| formula | symmetry | case | functional | remark | result | measured |
|---|---|---|---|---|---|---|
| LiIn | Pm-3m, #221 | keeping the RhIn lattice | PBE | - | bulk modulus B 61 GPa | LiIn (β-brass type, Pm-3m): bulk modulus = 46 GPa (high-pressure phase, zero-pressure value from compression data) |
| In2B2N3As | R3m, #160 | P = 1 GPa | rev-vdW-DF2 | - | lattice constant a 2.885 Å; lattice parameter c 40.73 Å; ρ 6.250 g/cm3; avg. NN distance r_NN 1.825 Å; In-site bond distance averaged over the first neighbor shell 2.118 Å | - |
| TaV | Cmmm | - | PBE | - | ΔE_f 0.08 eV per atom | - |
| RbSnF3 | Pm-3m | - | WC | - | effective mass of electrons 0.37 m_e | - |
| W3MoSe8 | P-6m2, #187 | P = 8 GPa | PBE+D3(BJ) | - | relative volume change -9.711 % | - |
| Ta2O5 | Cmmm, #65 | (001)-plane biaxial strain: -1.2% | LDA | - | elastic strain energy 8.018 meV per atom; average of the two in-plane principal stresses (tension taken as positive) -8.183 GPa | - |
| LaGe2 | P6/mmm, #191 | - | LDA | - | density of electronic states g(E) within roughly 0.2 eV on either side of the Fermi level 0.617 states/eV per atom; average Fermi velocity 6.021 10⁵ m/s | - |
| Cs2PdI6 | I4/mmm, #139 | - | r2SCAN | - | mean atomic volume 42.6 A^3/atom | - |
| Na3As | Fm-3m, #225 | [110] axis strained uniaxially by -1.5% | PBEsol | - | mean atomic volume 22.0 A^3/atom | unstrained Na3As (P63/mmc): volume = 25.17 Å³/atom (diffraction) |
| Ba2SrHf3O9 | P4/mmm, #123 | - | SevenNet-0 (machine-learned potential) | - | lowest zone-center optical phonon frequency (negative if imaginary) 29.04 cm⁻¹ | - |
| MnCo4Ni3 | P-4m2, #115 | - | SevenNet-l3i5 (machine-learned potential) | - | ΔE_f 0.00 eV per atom | - |
| In2GaPAs2 | I-4m2, #119 | - | HSE06+D3(BJ) | - | theoretical minimum direct band gap 0.663 eV | - |
| Cd2TeSe | Cm, #8 | under uniaxial strain of +3% in the [010] direction, other dimensions fixed | PET-MAD-S 1.6 (machine-learned potential) | - | elastic strain energy 5.196 meV per atom; uniaxial stress σ (positive in tension) 1.721 GPa | - |
| C1b NiMnSb | - | P = 15 GPa | PBEsol | - | mean atomic volume 14.9 A^3/atom | NiMnSb (F-43m) at ambient pressure: volume = 17.29 Å³/atom (diffraction) |
| GeSi3 | R3m | +4.5% biaxial strain in the (0001) plane, other dimensions held | PBE | - | elastic strain energy 50.47 meV per atom; average of the two in-plane principal stresses (tension taken as positive) 7.611 GPa | - |
| PbSiGe2 | P-4m2 | -3% uniaxial strain along [110], other dimensions held | SevenNet-0 (machine-learned potential) | doubtful: it relaxed to a cell whose proportions differ from the given one's by over 8% | elastic strain energy 4.419 meV per atom; uniaxial stress σ (positive in tension) -1.763 GPa | - |
| cubic spinel CuCr2O4 | - | - | PBE | doubtful: it includes the strain energy of another functional's geometry | ΔE_f -1.62 eV per atom | CuCr2O4 (tetragonal, I41/amd): formation enthalpy = -1293.3 kJ/mol (298 K) |
| ZrTaC2 | R-3m | - | PBEsol | - | mean atomic volume 11.7 A^3/atom | - |
| Ga2InP3 | P3m1, #156 | - | optB88-vdW | - | effective mass of electrons 0.08 m_e | - |
| ZnS | P6_3mc, #186 | (0001)-plane biaxial strain: -0.8% | r2SCAN | - | lattice constant a 3.779 Å; lattice parameter c 50.02 Å; ρ 4.185 g/cm3; avg. NN distance r_NN 2.323 Å; shortest Zn–neighbor distance in the first coordination shell 2.323 Å; maximum first-shell Zn–neighbour separation r_max 2.332 Å | unstrained ZnS (16-layer polytype, P63mc): a = 3.82, c = 50.08 Å (diffraction); unstrained ZnS (phase not stated): density = 4.1 g/cm³ (Ag-activated, small amount) |
| CuZnNI | R3m, #160 | - | r2SCAN | - | density of electronic states g(E) within roughly 0.2 eV on either side of the Fermi level 0.748 states/eV per atom; average Fermi velocity 2.959 10⁵ m/s | - |
| Ta3V | P2/m, #10 | - | r²SCAN+SOC | - | density of electronic states g(E) within roughly 0.2 eV on either side of the Fermi level 1.392 states/eV per atom | - |
| In2GaAlP4 | R3m, #160 | [11-20] axis strained uniaxially by +1.2% | GFN1-xTB (tight binding) | - | elastic strain energy 0.815 meV per atom; uniaxial stress σ (positive in tension) 0.971 GPa | - |
| WMo2S6 | - | sheet | SCAN | - | ionization potential 6.07 eV | - |
| B3 AlP | - | - | PBE+D3(BJ) | - | longitudinal wave velocity of the polycrystalline aggregate 8.011 km/s; transverse acoustic velocity v_T in polycrystalline form 4.535 km/s; Debye temperature from elastic constants 550.6 K | Debye temperature = 687 K (300 K) |
| HfPtSe4 | P2/m | +1.5% uniaxial strain along [001] | MACE-MPA-0+D3(BJ) (machine-learned potential) | - | mean atomic volume 22.8 A^3/atom | - |
| Rb4MnO4 | P-1, #2 | - | r2SCAN | - | net magnetization 0.33 μB/atom | - |
| rock-salt SrTe | Fm-3m | +1.6% biaxial strain in the (001) plane, other dimensions held | PBE | without LO-TO splitting | top zone-centre optical mode 119 cm⁻¹ | - |
| ferroelectric NaNO2 | - | [001] axis strained uniaxially by +0.8% | PBEsol | - | lattice constant a 3.540 Å; length of lattice vector b 5.412 Å; lattice parameter c 5.566 Å; ρ 2.149 g/cm3; avg. NN distance r_NN 1.565 Å; shortest O–neighbor distance in the first coordination shell 1.267 Å | NaNO2 (Imm2): a = 3.502, b = 5.379, c = 5.521 Å (30 K, diffraction, on the paper's own axes); unstrained NaNO2 (Imm2): density = 2.17 g/cm³ (293 K, from specific gravity) |
| Ge3Si3N8 | Pm | +0.5% uniaxial strain along [001] | HSE06@PBE | - | theoretical minimum direct band gap 4.723 eV | - |
| KYIn2Sb2 | Pmm2, #25 | P = 3 GPa | PBE | - | density of electronic states g(E) within roughly 0.2 eV on either side of the Fermi level 0.297 states/eV per atom | - |
| Sn2SSe | Pmm2 | -1.5% uniaxial strain along [010] | PBEsol | - | elastic strain energy 2.708 meV per atom; uniaxial stress σ (positive in tension) -2.314 GPa | - |